How well do first-principles methods describe Ba2MgGe2O7 (P-421m)?

### Static dielectric constant
| source | value | notes |
|---|---|---|
| DFT (r2SCAN) | 8.48 | calculated |
| lab | 7.76 | polycrystal, microwave dielectric measurement |